How well do first-principles methods describe 4BS (Pb5O4(SO4))?

Volume. Calculations give 17.69 Å³/atom with PBEsol, 17.71 Å³/atom with PET-OMAD-S (machine-learned potential), 18.01 Å³/atom with r²SCAN and 18.89 Å³/atom with HSE06. Experiment gives 17.52 Å³/atom (diffraction).

Formation energy. Calculations give -1.259 eV/atom with HSE06 and -1.413 eV/atom with r²SCAN. In the lab it is -1828.9 kJ/mol, or -1.354 eV/atom (formation enthalpy, 298 K) and -1814 kJ/mol, or -1.343 eV/atom (formation enthalpy).

Density. Calculations give 7.79 g/cm³ with r²SCAN, 7.51 g/cm³ with HSE06 and 8.018 g/cm³ with PBEsol. In the lab it is 8.15 g/cm³ and 8.095 g/cm³ (monoclinic, calculated from X-ray cell).